First-principles data

crystal & space group & system & theory & result & observed \\
\hline
ScGeTe3 & R-3 & start: r²SCAN, carriers: electrons & G0W0 from r²SCAN, with spin-orbit coupling where it matters, averaged at 300 K, over all directions & mean electron mass by G0W0 0.67 mₑ & - \\
Sc2Co2In intermetallic & P4/mbm & - & r2SCAN & bulk modulus 91 GPa & - \\
hafnium nitride HfN & P63/mmc & - & r2SCAN & volume 11.6 Å³ per atom & HfN (Fm-3m): volume 11.53 Å³/atom (diffraction) \\
Na13Nb4O17 & P-1 & - & r2SCAN & density 3.84 g/cm³; energy above competing phases 25 meV/atom; cohesive energy 4.93 eV/atom & - \\
cesium mercury chloride Cs2HgCl4 & Pnma & (101) face & r²SCAN+rVV10 & surface energy 0.24 J/m² & - \\
sodium rhodium nitride Na2RhN & Immm & - & r2SCAN & shear modulus 29 GPa; Young's modulus 74 GPa & - \\
Be2SeS & I-42d & (110) face & r²SCAN+rVV10 & surface energy 0.78 J/m² & - \\
MgSeO4·3H2O & P213 & - & r2SCAN & density 2.59 g/cm³; energy above competing phases 17 meV/atom; cohesive energy 3.80 eV/atom & - \\